Simulation summary

Bi$_2$GeSe$_4$ [R$\bar{3}$m] by HSE06 → computed band gap 0.86 eV
Ga$_3$AsS$_3$ [Pc] by r2SCAN → computed band gap 2.07 eV
(HF)(NF3) [P21] by r2SCAN+rVV10 → computed band gap 7.26 eV
Zr2PI2 [P-3m1] by r2SCAN+rVV10 → computed band gap 0.00 eV
RbGaCr$_2$O$_8$ [C2/m] by r2SCAN → computed band gap 2.66 eV
CuAuI$_2$ [I$\bar{4}$2d] by DD-r2SCANH with spin-orbit coupling → computed band gap 1.41 eV
LiMgN [Pnma] by HSE06 → computed band gap 3.48 eV [lab value: LiMgN (alloy, Fm-3m): band gap = 3.2 eV (photoacoustic spectroscopy)]
LiGaAl [P-6m2] by PBEsol → computed band gap 0.00 eV